DFT results

orthorhombic SrB4O7 (#31) by revPBE+D3 → calculated VBM–CBM gap 7.40 eV; vs measured: optical gap 10.33 eV (orthorhombic Pmn21, optical absorption edge)
orthorhombic KV2O4(IO3)3 (#46) by PBE0 → ΔHf -1.14 eV atom⁻¹
alpha-CdSO4 (#31) by r²SCAN+rVV10 → calculated VBM–CBM gap 4.03 eV
CdCl2-type CoCl2 (R-3m) by HSE06+D3 (remark: D3 may have made this false) → ΔHf -1.34 eV atom⁻¹; vs measured: formation enthalpy -313 kJ/mol (298 K, assessed thermochemical data)
antifluorite Be2C by PET-OMat (a learned potential that was trained on PBE), at its own relaxed structure and not DFT's → atomic volume 6.8 Å³ per atom; vs measured: volume 6.77 Å³/atom (diffraction)
cristobalite-type BPO4 (#82) by PBE+D3 (remark: of the electrons alone, at long wavelengths) → refractive index 1.63, double refraction 0.00911; vs measured: refractive index 1.597 (high-cristobalite type, at 589 nm, mean index), size of the birefringence 0.0056 (at 589 nm)
NaBrO3 (P213) by HSE06+D3 → ΔHf -0.57 eV atom⁻¹; vs measured: formation enthalpy -342.8 kJ/mol
alpha-BaZn2As2 (#62) by AM05 → unit-cell edge length a 9.910 Å, lattice constant b 4.221 Å, lattice parameter c 10.780 Å; vs measured: a = 10.01, b = 4.246, c = 10.91 Å (diffraction, on the paper's own axes)
hexagonal ZrCl3 (#193) by vdW-DF3-opt2 → magnetization M 0.00 μB per atom
orthorhombic LuNiC2 (#38) by DFT-r2SCAN → atomic volume 11.5 Å³ per atom
LiCuVO4 (Imma) by DFT-PBE (remark: in its own antiferromagnetic order) → magnetization M 0.00 μB per atom; vs measured: saturation moment per atom 0.1643 μB (single crystal, in a saturating field, along c, 1.3 K, pulsed-field magnetisation)
orthorhombic MgB4 (#62) by vdW-DF2 → unit-cell edge length a 5.620 Å, lattice constant b 4.416 Å, lattice parameter c 7.331 Å; vs measured: a = 5.464, b = 4.428, c = 7.472 Å (diffraction, on the paper's own axes)